At the GGA-PBEsol level, As1 C2 Hf4 Te1 [P-6m2] shows a mean atomic volume of 16.2 Å3/atom. According to ωB97X, B1 C4 Cu1 N4 [P-43m] (remark: doubtful: the cell isn't fully relaxed) has a mean atomic volume of 16.4 Å3/atom. At the r²SCAN level, B4 Fe1 Re3 [Pm] shows a mean atomic volume of 9.6 Å3/atom. According to GGA-PBEsol, Al2 Cu1 Ir2 Ni1 Ti2 [P-4m2] has a mean atomic volume of 13.6 Å3/atom. At the AM05 level, Au1 Na1 P2 [Cm] shows a mean atomic volume of 23.3 Å3/atom. According to LDA, Ag1 H6 Li1 Na1 Rh1 [P3m1] has a mean atomic volume of 10.8 Å3/atom. According to GGA-PBEsol, Co2 Si2 Tb1 [I4/mmm] has a mean atomic volume of 14.1 Å3/atom. Measurements on it find a volume of 14.82 Å³/atom (diffraction). At the GGA-PBEsol level, Al3 Bi1 In1 P3 [P3m1] shows a mean atomic volume of 24.1 Å3/atom.